Calculated properties

strontium niobium oxide Sr2NbO4 [I4/mmm, no. 139], [110] axis strained uniaxially by -1% | DFT-PBEsol | V/N 14.3 Å³/atom
lithium beryllium nitride LiBeN [P63/mmc, no. 194] | DFT-PBEsol | V/N 7.7 Å³/atom [experiment: LiBeN (P21/c): volume 8.58 Å³/atom (diffraction)]
CuGeP2 [I-42d, no. 122], (001) in-plane biaxial strain of +2%, no out-of-plane cell relaxation | DFT-r2SCAN | lowest optical phonon frequency at Γ (imaginary shown as negative) 109.8 cm-1
Zr3Se4Te2 [P-3m1, no. 164] | r²SCAN+rVV10 (remark: without LO-TO splitting) | highest optical phonon frequency at Γ 253 cm-1
Ta-Pt compound TaPt2 [I4/mmm, no. 139] | DFT-HSE06 | K0 276 GPa
SrO2 [Cmcm] | DFT-r2SCAN | E_f -2.04 eV per atom [experiment: SrO2 (I4/mmm): formation enthalpy -153.6 kcal/mol, or -2.22 eV/atom (298 K)]
Mg3HgZn2Te6 [P3m1] | PET-OMat-S+D3(BJ) (machine-learned potential) | GH 12.85 GPa | polycrystalline Young's modulus (Hill) 34.83 GPa | elastic stiffness constant C11 57.64 GPa | elastic stiffness constant C12 33.02 GPa | elastic stiffness constant C13 27.33 GPa | elastic stiffness constant C33 71.62 GPa
Hf3S4Te2 [C2/m, no. 12] | r²SCAN+D3(BJ) | lowest optical phonon frequency at Γ (imaginary shown as negative) 31.82 cm-1
CPb3 [P3m1, no. 156] | DFT (LDA) (remark: doubtful: it includes the strain energy of another functional's geometry) | E_f 0.82 eV per atom
Cd5SSe3Te [R3m, no. 160], [11-20] axis strained uniaxially by -2.4% | DFT-HSE06 | V/N 29.2 Å³/atom
Zr-Pd-Al compound Zr2PdAl3 [R-3m, no. 166] | DFT-PBEsol | K0 135 GPa
Cs2BaCa2Se4 [C2/m] | DFT-r2SCAN | static relative permittivity 9.6
Zn3Cd2In2S8 [F222], -3.6% biaxial strain in the (001) plane | DFT-PBEsol (remark: without LO-TO splitting) | highest optical phonon frequency at Γ 339 cm-1
Al3BP3As [Pmm2, no. 25], -0.5% biaxial strain parallel to (001) | PET-OMat-S (machine-learned potential) | V/N 18.8 Å³/atom
MnGa2S4 [I-4] | DFT-HSE06 | cell parameter a 5.511 angstrom | unit-cell edge length c 10.28 angstrom | volumetric mass density 3.432 g/cm³ [experiment: a = 5.46 Å (single crystal, X-ray diffraction); MnGa2S4 (α, C2/c): density 3.6 g/cm³ (X-ray density)]
α-divanadium pentoxide [Pmmn, no. 59], -3% biaxial strain parallel to (100) | DFT-PBEsol (remark: without LO-TO splitting) | highest optical phonon frequency at Γ 1027 cm-1 [experiment: unstrained V2O5 (Pmmn): highest zone-centre phonon 992 cm⁻¹ (Raman spectroscopy)]